## Si8CGe7 (C2, No. 5), (001) biaxial strain, ε∥ = +1.5%, ε⊥ = 0
HSE06@PBE results
theoretical smallest direct gap: 0.996 eV

## Cd2SSe (P3m1, No. 156)
PBE0@PBE results
theoretical smallest direct gap: 2.333 eV

## Cu6Hg3As4S12 (R3, No. 146), +1.5% uniaxial deformation along [0001]
HSE06 hybrid DFT results
theoretical smallest direct gap: 1.149 eV

## TiSiO4 (I41md, No. 109), -1.5% (100) biaxial strain
DFT (PBEsol) results
theoretical smallest direct gap: 1.559 eV

## zinc-blende AlAs (F-43m), -1.5% biaxial strain in the (110) plane
GW (G0W0@LDA) results
theoretical smallest direct gap: 2.606 eV
measured: unstrained AlAs (zincblende, F-43m): smallest direct gap = 2.95 eV (300 K)

## ilmenite MgTiO3, at p = 9 GPa
PBE0 results
theoretical smallest direct gap: 6.151 eV
measured: MgTiO3 (R-3) at ambient pressure: band gap = 3.7 eV (298 K)

## ScInGa2O6 (R3, No. 146), +1.5% (0001) biaxial strain
HSEsol results
theoretical smallest direct gap: 3.990 eV

## WMoO6 (Pm, No. 6), +2.4% uniaxial deformation along [010]
PBE0@PBE results
theoretical smallest direct gap: 4.347 eV

## YNbO4 (P-4m2, No. 115), at p = 3 GPa
HSE06@PBE results
theoretical smallest direct gap: 4.157 eV
measured: YNbO4 (C2/c) at ambient pressure: optical gap = 4.3 eV (luminescence excitation spectrum)

## 2H-CuScO2 (P63/mmc, No. 194)
optB86b-vdW+U results
theoretical smallest direct gap: 2.818 eV
measured: CuScO2 (3-layer polytype, R-3m): optical gap = 3.88 eV (powder, UV-vis absorption spectra)

## CsKBr2 (R-3m, No. 166), at p = 2 GPa
PBE0@PBE results
theoretical smallest direct gap: 6.569 eV

## MgHfO3 (I4/mcm, No. 140)
PW91 results
theoretical smallest direct gap: 2.079 eV